Simulation summary

With r²SCAN, we obtain for Hf$_{4}$N$_{5}$ [I4/m] a volume of 12.6 Å³/atom. Calculations on SrMnF$_{6}$ [R-3m] with r2SCAN+U yield a volume of 12.4 Å³/atom. Calculations on TaNiBe$_{2}$B$_{2}$ [Cmmm] with r²SCAN yield a volume of 8.8 Å³/atom. Calculations on CoFe$_{3}$O$_{6}$ [Cm] with HSE06 yield a volume of 10.5 Å³/atom. Calculations on KBaNbO$_{4}$ [P-1] with r²SCAN yield a volume of 18.6 Å³/atom. With r2SCAN+rVV10, we obtain for Ag$_{2}$HgSnS$_{4}$ [Pc] a volume of 24.3 Å³/atom. In the lab, BP (F-43m) shows a volume of 11.77 Å³/atom (diffraction). Calculations on BP [I-43d] with HSE06 yield a volume of 11.4 Å³/atom. As measured, CsScCl3 (P63/mmc) has a volume of 28.28 Å³/atom (diffraction). With HSEsol, we obtain for CsScCl$_{3}$ [P6$_{3}$/mmc] a volume of 28.3 Å³/atom. Calculations on Li$_{2}$MgCl$_{4}$ [Fd-3m] with PBE yield a volume of 21.0 Å³/atom. With r²SCAN, we obtain for L10 FePd a volume of 13.7 Å³/atom. Calculations on Lu$_{2}$MnPd$_{2}$ [Cmce] with r²SCAN yield a volume of 20.1 Å³/atom. Calculations on Sc$_{2}$OsGa [Fm-3m] with r²SCAN yield a volume of 17.3 Å³/atom. With PBE, we obtain for CoPS [Pmn21] a volume of 13.6 Å³/atom. Calculations on Pd$_{4}$Al [I4/m] with PBE yield a volume of 15.0 Å³/atom. Calculations on WBr2Cl [Fddd, orthorhombic] with r2SCAN+U yield a volume of 29.5 Å³/atom. With r2SCAN+rVV10, we obtain for RbAg$_{5}$Te$_{3}$ [P4/mmm] a volume of 25.6 Å³/atom.